First-principles data

We ran DFT (r2SCAN) on ordered CaPdAl<sub>2</sub>Si<sub>0.5</sub>Ge<sub>0.5</sub> in Amm2 and found that its average volume per atom is 18.7 Å^3/atom.

When Li<sub>4</sub>SnPbI<sub>8</sub> in P-1 is calculated with DFT-PBEsol, the average volume per atom is 33.2 Å^3/atom.

We ran PET-OMat-S+D3(BJ) (machine-learned potential) on BiSbSe3 in Pmn21 and found that its average volume per atom is 26.9 Å^3/atom.

When HgZnCdSSe2 in P1 is calculated with r2SCAN+SOC, the average volume per atom is 25.6 Å^3/atom.

We ran DFT-PBEsol on OsFeP2 in Pmc21 and found that its average volume per atom is 12.2 Å^3/atom.

When La<sub>2</sub>IrPd in P2<sub>1</sub>/m is calculated with DFT-PBEsol, the average volume per atom is 23.7 Å^3/atom.

We ran MACE-MPA-0+D3(BJ) (machine-learned potential) on In3Ga3P2As4 in C222 and found that its average volume per atom is 24.8 Å^3/atom.

When FeRhAl<sub>2</sub> in P4/mmm is calculated with DFT-PBEsol, the average volume per atom is 12.3 Å^3/atom.

When BaCuSn in C2/m is calculated with optPBE-vdW, the average volume per atom is 30.2 Å^3/atom.

When TaVFe in Imma is calculated with HISS (remark: doubtful: it relaxed to a cell whose proportions differ from the given one's by over 8%), the average volume per atom is 13.4 Å^3/atom.

We ran DFT-PBEsol on In4AlAs5 in I-4 and found that its average volume per atom is 27.0 Å^3/atom.

When PdCu<sub>2</sub>Au<sub>4</sub> in P4/mmm is calculated with DFT-PBEsol, the average volume per atom is 15.9 Å^3/atom.

When MgAgInS<sub>3</sub> in Cm is calculated with DFT (LDA), the average volume per atom is 23.0 Å^3/atom.

We ran hybrid DFT (HSE06) on CuBiO<sub>2</sub> in C2/m and found that its average volume per atom is 17.7 Å^3/atom.

When Y<sub>3</sub>Cu<sub>4</sub>SiGe<sub>3</sub> in Imm2 is calculated with DFT (r2SCAN), the average volume per atom is 17.3 Å^3/atom.

We ran HSE06+D3(BJ) on Nb10Se3O in Amm2 and found that its average volume per atom is 16.3 Å^3/atom.

When ordered MoBr<sub>3.5</sub>Cl<sub>0.5</sub> in Cm is calculated with rVV10, the average volume per atom is 27.1 Å^3/atom.

We ran rVV10 on ordered In<sub>0.25</sub>Al<sub>0.625</sub>Ga<sub>0.125</sub>Te<sub>0.125</sub>Se<sub>0.375</sub>S<sub>0.5</sub> in Cm and found that its average volume per atom is 25.8 Å^3/atom.

When ordered Cs<sub>0.5</sub>Rb<sub>0.5</sub>K<sub>2</sub>OCl in P4/m is calculated with hybrid DFT (HSE06), the average volume per atom is 29.5 Å^3/atom.

We ran hybrid DFT (HSE06) on MgZnGe4O10 in C2 and found that its average volume per atom is 11.3 Å^3/atom.

When Ti<sub>3</sub>CoSi<sub>2</sub> in Pnnm is calculated with SevenNet-l3i5 (machine-learned potential), the average volume per atom is 14.3 Å^3/atom.

We ran DFT (r2SCAN) on NaAgN<sub>2</sub>O<sub>4</sub> in Fdd2 and found that its average volume per atom is 13.5 Å^3/atom. In experiments on it, the volume is 14.39 Å³/atom (diffraction).

When orthorhombic TaMo2ReSe8 in No. 25 is calculated with rVV10, the average volume per atom is 21.4 Å^3/atom.

When Fe<sub>4</sub>Pt<sub>3</sub>Co in P-1 is calculated with PET-OMat-S (machine-learned potential), the average volume per atom is 13.3 Å^3/atom.